We ran DFT (LDA) on HfO2 (P42/nmc) (-2% biaxial strain in the (001) plane) and found that its calculated Eg is 4.43 eV. Experimentally, unstrained HfO2 (amorphous) has a band gap of 5.7 eV (electron energy loss spectroscopy).
We ran GW (G0W0 from PBEsol) on sodium lithium niobium oxide (NaLiNb₂O₆) (#146) and found that its calculated Eg is 4.83 eV.
When Rb₅Cl₄I (#123) is calculated with PBE0@PBE, the calculated Eg is 5.56 eV.
When gamma-SnF2 (P41212) (+4.5% uniaxial strain along [001], other dimensions held) is calculated with DFT (LDA), the calculated Eg is 3.17 eV.
We ran PBE0@PBE on ilmenite-type MgSnO3 (R-3) and found that its calculated Eg is 5.12 eV. As measured, MgSnO3 (phase not stated) has an optical gap of 3.38 eV (film, direct allowed, spray-deposited from 1:1 Mg:Sn solution, annealed at 500 C, Tauc plot).
When aluminum nitride (AlN) (with the lattice vectors of GaN) is calculated with HSE06+D3(BJ)-ATM, the calculated Eg is 4.51 eV. Measurements on unstrained AlN (P63mc) find a band gap of 6.0 eV (direct).
When Ta (#229) (at a pressure of 2 GPa) is calculated with BLYP, the calculated Eg is 0.00 eV. In the lab, Ta (Im-3m) at ambient pressure shows a band gap of 0 eV (a metal, no gap).
We ran DFT (r2SCAN) on In₂NAs (#160) (uniaxially strained by +1% along [0001]) and found that its calculated Eg is 0.00 eV.
When B6N5P (P-6m2) is calculated with HSE06@PBE, the calculated Eg is 0.58 eV.
We ran HSE06@PBE on BiSbO₄ (#65) (uniaxially strained by +2.4% along [001]) and found that its calculated Eg is 1.66 eV.
When Zn₂STe (#156) is calculated with PW91, the calculated Eg is 0.20 eV. Experimentally, ZnS0.5Te0.5 (alloy) has a band gap of 2.36 eV.
We ran hybrid DFT (HSE06) on Ga₄AsPSb₂ (#6) and found that its calculated Eg is 0.43 eV.
We ran PBE0@PBE on LaAs₃O₉ (#20) (with the lattice vectors of LaP₃O₉) and found that its calculated Eg is 5.85 eV.
When Ga₃AlP₂As₂ (#25) (uniaxially strained by +1% along [001]) is calculated with HSE06@PBE, the calculated Eg is 1.82 eV.
We ran PW91 on lithium beryllium antimonide (LiBeSb) (#186) and found that its calculated Eg is 0.93 eV.
When MgInAlO4 (Imma) (-1% uniaxial strain along [001]) is calculated with HSE06@PBE, the calculated Eg is 4.27 eV.
We ran DFT-PBE on 1T-VTe₂ (#164) and found that its calculated Eg is 0.00 eV.
We ran HSE06@PBE on indium phosphide (InP) (under biaxial strain of -2% in the (001) plane) and found that its calculated Eg is 1.12 eV. When unstrained InP (sphalerite, F-43m) is measured, the band gap is 1.3 eV.
When Sn₅Ge₅Si₆ (#8) is calculated with DFT-PBE, the calculated Eg is 0.00 eV.
When InSbSeTe2 (Cm) (on the lattice of BiSbSeTe2) is calculated with hybrid DFT (HSE06) (remark: doubtful: the step to a band edge, which was taken from another method's bands, may not hold here), the calculated Eg is 0.31 eV.
When a sheet of BiSBr (isotropic in-plane strain of +0.75%) is calculated with DFT-PBEsol, the calculated Eg is 1.56 eV.
We ran PBE0@PBE on magnesium zinc oxide (Mg₂ZnO₃) (#187) and found that its calculated Eg is 4.47 eV.
We ran DFT-PBE on potassium platinum carbide (K₂PtC₂) (#164) (under biaxial strain of +1% in the (0001) plane) and found that its calculated Eg is 0.94 eV.
When zirconium titanium oxide (ZrTiO₄) (#119) (under biaxial strain of +2% in the (001) plane) is calculated with GW (G0W0 from PBE), the calculated Eg is 3.62 eV. Measurements on unstrained ZrTiO4 (alloy, Pbcn) find a band gap of 3.65 eV (diffuse reflectance at room temperature).